DFT results

Within r2SCAN+rVV10, KPS$_{2}$ (No. 9) is found to have a calculated smallest direct band-gap energy E$_{g}$,dir of 2.80 eV. La$_{4}$Ga$_{6}$O$_{15}$ (lanthanum gallium oxide) (No. 8) was studied in DFT-r2SCAN, where its calculated smallest direct band-gap energy E$_{g}$,dir equals 3.88 eV. RbIrTaO$_{6}$ (rubidium iridium tantalum oxide) (No. 91) was studied in DFT-HSE06, where its calculated smallest direct band-gap energy E$_{g}$,dir equals 1.71 eV. Within DFT-HSE06, Cs$_{4}$Mg$_{3}$Br$_{4}$Cl$_{6}$ (No. 139) is found to have a calculated smallest direct band-gap energy E$_{g}$,dir of 5.19 eV and a calculated band-gap energy (incl. SOC) of 4.87 eV. MgAs$_{4}$ (magnesium arsenide) (No. 92) was studied in DFT-HSE06, where its calculated smallest direct band-gap energy E$_{g}$,dir equals 1.48 eV. Al3CP3ON6 (P-6) was studied in DFT-r2SCAN, where its calculated smallest direct band-gap energy E$_{g}$,dir equals 1.59 eV. Within DFT-HSE06, NaNbSiO$_{5}$ (No. 33) is found to have a calculated smallest direct band-gap energy E$_{g}$,dir of 5.17 eV. CoMnCr$_{4}$O$_{8}$ (cobalt manganese chromium oxide) (No. 216) was studied in r2SCAN+U, where its calculated smallest direct band-gap energy E$_{g}$,dir equals 2.72 eV. ilmenite-type LiNbO3 (R-3) was studied in DFT-HSE06, where its calculated smallest direct band-gap energy E$_{g}$,dir equals 5.50 eV and its calculated band-gap energy (incl. SOC) equals 5.50 eV. In the lab, LiNbO3 (R3c) shows a smallest direct gap of 4.12 eV (optical absorption). In the lab, LiNbO3 (trigonal, R3c) shows a band gap of 4.2 eV (single crystal). Within DFT-HSE06, MgPo (Fm-3m) is found to have a calculated smallest direct band-gap energy E$_{g}$,dir of 1.20 eV. KNiF5 (Pna21) was studied in DFT-HSE06, where its calculated smallest direct band-gap energy E$_{g}$,dir equals 3.55 eV. Within DFT-HSE06, HgZnGeTe$_{4}$ (No. 82) is found to have a calculated smallest direct band-gap energy E$_{g}$,dir of 1.58 eV. Within DFT-HSE06, LaNdAl$_{2}$O$_{6}$ (lanthanum neodymium aluminum oxide) (No. 155) (remark: 4f levels left out) is found to have a calculated smallest direct band-gap energy E$_{g}$,dir of 5.69 eV and a calculated band-gap energy (incl. SOC) of 5.64 eV. Within DFT-HSE06, Mg2TaN3 (C2/m) is found to have a calculated smallest direct band-gap energy E$_{g}$,dir of 2.54 eV. Within DFT-HSE06, pyrochlore Lu$_{2}$Pt$_{2}$O$_{7}$ is found to have a calculated smallest direct band-gap energy E$_{g}$,dir of 3.87 eV, a crystal density of 11.10 g/cm3 and an energy above the lowest-energy combination of other phases of -134 meV atom⁻¹. Within DFT-HSE06, Tl$_{2}$PbS$_{2}$ (thallium lead sulfide) (No. 166) is found to have a calculated smallest direct band-gap energy E$_{g}$,dir of 0.61 eV. barium gallate (BaGa$_{2}$O$_{4}$) (No. 173) was studied in DFT-HSE06, where its calculated smallest direct band-gap energy E$_{g}$,dir equals 4.84 eV. Within DFT-HSE06, monoclinic silicon arsenide (No. 12) is found to have a calculated smallest direct band-gap energy E$_{g}$,dir of 1.64 eV. In experiments on SiAs (C2/m), the band gap is 1.45 eV (powder, diffuse reflectance). Within DFT-HSE06, KNbO$_{2}$ (potassium niobium oxide) (No. 187) is found to have a calculated smallest direct band-gap energy E$_{g}$,dir of 2.31 eV and a calculated band-gap energy (incl. SOC) of 1.81 eV. Within HSE06+D3, trifluoramine oxide (NOF$_{3}$) (No. 62) is found to have a calculated smallest direct band-gap energy E$_{g}$,dir of 8.26 eV, a crystal density of 1.81 g/cm3 and an energy above the lowest-energy combination of other phases of -95 meV atom⁻¹. BaSr$_{2}$Ti$_{2}$GeO$_{9}$ (No. 123) was studied in DFT-HSE06, where its calculated smallest direct band-gap energy E$_{g}$,dir equals 3.62 eV and its calculated band-gap energy (incl. SOC) equals 3.25 eV. Within DFT-HSE06, pyrochlore yttrium pyrogermanate (No. 227) is found to have a calculated smallest direct band-gap energy E$_{g}$,dir of 5.40 eV, a calculated band-gap energy (incl. SOC) of 5.29 eV, a crystal density of 5.97 g/cm3 and an energy above the lowest-energy combination of other phases of 11 meV atom⁻¹. Within r2SCAN+U, LiNbO3-type ZnTiO3 (R3c) is found to have a calculated smallest direct band-gap energy E$_{g}$,dir of 3.39 eV. Experimentally, ZnTiO3 (R-3) has a band gap of 3.1 eV. palladium dioxide (PdO$_{2}$) (No. 60) was studied in DFT-HSE06, where its calculated smallest direct band-gap energy E$_{g}$,dir equals 1.70 eV. beryllium carbonate (BeCO$_{3}$) (No. 167) was studied in DFT-HSE06, where its calculated smallest direct band-gap energy E$_{g}$,dir equals 6.79 eV. Within DFT-HSE06, Mg3TeO6 (R-3) is found to have a calculated smallest direct band-gap energy E$_{g}$,dir of 5.34 eV. Within DFT-HSE06, ZrSnO$_{4}$ (zirconium tin oxide) (No. 13) is found to have a calculated smallest direct band-gap energy E$_{g}$,dir of 5.47 eV, a calculated band-gap energy (incl. SOC) of 5.30 eV, a crystal density of 6.25 g/cm3 and an energy above the lowest-energy combination of other phases of 37 meV atom⁻¹. cadmium diarsenide (CdAs$_{2}$) (No. 92) was studied in DFT-HSE06, where its calculated smallest direct band-gap energy E$_{g}$,dir equals 1.55 eV. Within DFT-HSE06, LiLuTaN3 (C2) is found to have a calculated smallest direct band-gap energy E$_{g}$,dir of 2.39 eV, a crystal density of 9.71 g/cm3 and an energy above the lowest-energy combination of other phases of 42 meV atom⁻¹. kyawthuite (bismuth antimonate) was studied in DFT-HSE06, where its calculated smallest direct band-gap energy E$_{g}$,dir equals 4.57 eV. MgBeSe$_{2}$ (magnesium beryllium selenide) (No. 122) was studied in DFT-HSE06, where its calculated smallest direct band-gap energy E$_{g}$,dir equals 3.65 eV. Within DFT-HSE06, gallium arsenide (GaAs) (No. 136) is found to have a calculated smallest direct band-gap energy E$_{g}$,dir of 1.49 eV. When GaAs (cubic, F-43m) is measured, the band gap is 1.4 eV (298 K).